In experiments on W (cubic, Im-3m), the density is 19.3 g/cm³. W in I4/mmm, tetragonal was studied in PBE, where its density equals 18.47 g/cm³, its mean distance to the nearest neighbour equals 2.690 Å, its lattice constant a equals 2.690 Å, its lattice constant c equals 4.568 Å and its mean distance from the W site to its 12 nearest neighbours equals 2.878 Å. GeBiSbSe4 in I-4m2 was studied in PET-OMat-S (machine-learned potential), where its volume equals 28 Å³ per atom. ordered SnS0.5Se0.5 in R-3m, rhombohedral was studied in PET-MAD-S 1.6 (machine-learned potential), where its volume equals 26 Å³ per atom. Within PBEsol, B6P in R-3m, rhombohedral (+2% (10-10) biaxial strain) (remark: without LO-TO splitting) is found to have a top optical phonon of 1021 cm⁻¹. MgCoMn4O8 in F222 was studied in r2SCAN, where its largest spin moment on one atom equals 3.730 μB. Within r2SCAN, cubic ZrBaO3 in Pm-3m, cubic (-3% (001) biaxial strain) (remark: doubtful) is found to have a hole mass (harmonic mean over directions) of 1.242 m_e. BiNaO2 in C2/c, monoclinic (+0.75% uniaxial strain parallel to [001]) was studied in PBE+D4, where its hole mass (harmonic mean over directions) equals 0.448 m_e, its energy relative to the unstrained cell equals 0.340 meV/atom and its uniaxial stress, positive in tension equals 0.899 GPa. K3S2O in P3, trigonal (-1.6% (0001) biaxial strain) was studied in PBE, where its strain normal to the (0001) plane equals 1.254 %. Within PBE+D3(BJ), ordered GaTe0.5Se0.5 in P-6m2, hexagonal (-2% uniaxial strain parallel to [1-100]) (remark: doubtful: the gap is so narrow that the bands may be inverted) is found to have a hole mass (harmonic mean over directions) of 0.107 m_e. Within PBEsol, hexagonal GaN (biaxially strained by +3% in the (11-20) plane, cell otherwise fixed) is found to have a mean distance to the nearest neighbour of 1.977 Å, a shortest distance from Ga to its first shell of neighbours of 1.977 Å and a longest distance from Ga to its first shell of neighbours of 2.003 Å. Experiment gives unstrained Cs2SiF6 (Fm-3m) a highest zone-centre phonon of 723 cm⁻¹ (powder, infrared absorption in Nujol mull). Cs2SiF6 in Fm-3m, cubic (-2% uniaxial strain parallel to [111]) was studied in PBEsol (remark: without LO-TO splitting), where its top optical phonon equals 703 cm⁻¹. Within WC, LiCu3In2 in P-3m1 is found to have a density of states within about 0.4 eV of the Fermi level of 0.376 states/eV per atom.